Computed values

DFT (PBEsol) predicts that CdHg4SeTe4 (R-3m) has an atomic volume of 26.3 Å^3/atom.
HSE06@PBE gives ordered In0.25Ga0.25Al0.5N (P-42m) (+2% axial strain in the [100] direction) a calculated min. direct gap of 2.840 eV.
vdW-DF-C09 predicts that ordered GeS0.25Se0.75 (Pm) has a calculated min. direct gap of 0.924 eV.
PBE+D3(BJ) gives Br2Cl2CuGa (Cm) (remark: doubtful) a directionally averaged hole effective mass (harmonic mean) of 2.638 m₀.
DFT (PBE) predicts that Co2CuO4 (Fd-3m) has an atomic volume of 9.6 Å^3/atom.
DFT-LDA gives cubic GeTe an incompressibility of 60 GPa. In the lab, GeTe (R3m) shows a bulk modulus of 35 GPa (synchrotron powder XRD in a diamond anvil cell).
DFT (PBE) predicts that ordered NiGe0.5Si0.5 (P2_1/m) (+2% axial strain in the [010] direction) has a lattice constant a of 5.256 Å, a length of lattice vector b of 3.473 Å, a cell length c of 5.714 Å, a theoretical density of 6.944 g cm⁻³, an avg. NN distance rNN of 2.318 Å and a shortest Si–neighbor distance in the first coordination shell of 2.286 Å.
DFT (PBEsol) gives AlBNP (R3m) a D(E) averaged from about 0.2 eV below to about 0.2 eV above EF of 0.273 states/eV per atom.
PET-OMAD-S (machine-learned potential) gives Sn3Si7 (R3m) (+2% uniaxial strain along [11-20]) an atomic volume of 24.2 Å^3/atom.
DFT-LDA predicts that Al2GaIn3P6 (P3m1) has an atomic volume of 22.4 Å^3/atom.
SevenNet-l3i5 (machine-learned potential) predicts that Au10CdSn (C2) (+1.5% biaxial strain parallel to (001), zero out-of-plane strain) has an elastic strain energy of 5.827 meV atom⁻¹ and a ⟨σ∥⟩ (tension positive) of 3.166 GPa.
DFT (PBEsol) predicts that ordered GeSe0.5Te0.5 (R-3m) (P = 0.5 GPa) has an atomic volume of 23.3 Å^3/atom.
DFT (PBE) predicts that B2 AgGd (Pm-3m) has a magnetic moment per atom of 3.83 Bohr magnetons per atom.
SevenNet-l3i5 (machine-learned potential) predicts that MnMoN2 (P-6m2) (P = 9 GPa) has an atomic volume of 9.2 Å^3/atom.
DFT (PBE) gives LaNbO6Sn2 (C2/m) a theoretical density of 5.892 g cm⁻³, an avg. NN distance rNN of 2.099 Å, a lattice constant a of 9.970 Å, a length of lattice vector b of 5.791 Å, a cell length c of 6.605 Å and a conventional unit-cell parameter β of 123.3 °.
DFT-LDA gives Ge4SSe2Te (Pm) (-0.75% uniaxial strain along [010]) a directionally averaged hole effective mass (harmonic mean) of 0.297 m₀.